Cd3 Se4 Te1 Zn2 (R3m) / HISS+SOC / V/N: 27 Å^3/atom
Cd1 Cu4 Ge2 S2 Se6 Zn1 (Cm), at 1.5 GPa / DFT-PBEsol / V/N: 21 Å^3/atom
Ag4 Al6 Ir1 Ni1 (P4mm) / DFT (r2SCAN) / V/N: 15 Å^3/atom
Ag3CuSe2 (R32), -1% biaxial strain in the (11-20) plane / DFT (LDA) / V/N: 19 Å^3/atom
Bi1 Cu2 Sb1 Sr2 (P-4m2) / BEEF-vdW / V/N: 28 Å^3/atom
Cu3 Ge1 Mn2 (P6₃/mmc) / SevenNet-0 (machine-learned potential) (remark: not the ground state) / V/N: 13 Å^3/atom
Co1 Ru4 V5 (P4/mmm) / PET-OMat-S (machine-learned potential) / V/N: 13 Å^3/atom
Hf1 S2 Se4 Ta2 (P3m1) / rev-vdW-DF2 / V/N: 23 Å^3/atom
Ga2 Pt3 (P-3m1) / OFR2 / V/N: 17 Å^3/atom
Ni3 P2 (P-4m2), +3% uniaxial strain along [100] / hybrid DFT (HSE06) / V/N: 12 Å^3/atom
Al1 In6 Sb7 (R3m), +1.5% uniaxial strain along [1-100] / BEEF-vdW / V/N: 37 Å^3/atom
SnF4 (C2/c) / PET-OMat-S+D3(BJ) (machine-learned potential) / V/N: 12 Å^3/atom [experiment: SnF4 (I4/mmm): volume 13.01 Å³/atom (diffraction)]
Ag1 Sn1 Y1 (P6₃mc) / SevenNet-0 (machine-learned potential) / V/N: 24 Å^3/atom
Fe1 Ni4 Pd4 (I4/mmm), +1.5% biaxial strain in the (110) plane / EAM (force field) / V/N: 13 Å^3/atom
Pu4As3P (Pm-3m) / rev-vdW-DF2 / V/N: 24 Å^3/atom
SrMnPb (P4/nmm) / SevenNet-0 (machine-learned potential) (remark: not the ground state) / V/N: 29 Å^3/atom
As4 Ba1 Ca1 Mn4 (Pm) / DFT-PBEsol (remark: not the ground state) / V/N: 19 Å^3/atom
Ge1 Ni3 Pd3 Si5 (P4mm) / r2SCAN+rVV10 / V/N: 13 Å^3/atom
Ga1 La1 N2 (P3₁21) / DFT-PBEsol / V/N: 15 Å^3/atom
Li7 Nb1 O6 (R3), -1% biaxial strain in the (11-20) plane / DFT (LDA) / V/N: 9 Å^3/atom
Mn4 Ni3 Pd2 Pt1 (P4mm) / DFT (r2SCAN) / V/N: 13 Å^3/atom
C₅H₆N₂O₄ (P-1), at 6 GPa / HSE06+D3 / V/N: 8 Å^3/atom [experiment: C5H6N2O4 (P-1) at ambient pressure: volume 9.88 Å³/atom (293 K, diffraction)]
Hf3 O8 Zr1 (P-1) / DFT (r2SCAN) / V/N: 10 Å^3/atom
La2CoAlO6 (R-3) / r2SCAN+rVV10 / V/N: 11 Å^3/atom
Cr1 Ni5 Ti6 (Cmmm) / hybrid DFT (HSE06) / V/N: 13 Å^3/atom
GeSn8C (R3m), at 0.5 GPa / GFN1-xTB (tight binding) / V/N: 28 Å^3/atom
C2 N2 Te3 (Pnma), at 2 GPa / r2SCAN+rVV10 / V/N: 23 Å^3/atom
Cd2SnPbPAs3 (P1), +2% biaxial strain in the (001) plane / PET-OMat-S (machine-learned potential) / V/N: 30 Å^3/atom
Cu9In2Ge (P4/mmm) / DFT (r2SCAN) / V/N: 13 Å^3/atom
BeCu2GeSe4 (I-42m) / PET-OMAD-S (machine-learned potential) / V/N: 20 Å^3/atom
In4BAs3Sb2 (R3m) / DFT-PBEsol / V/N: 27 Å^3/atom
Be4 Cs1 Sb3 (P4/mmm) / DFT (r2SCAN) / V/N: 24 Å^3/atom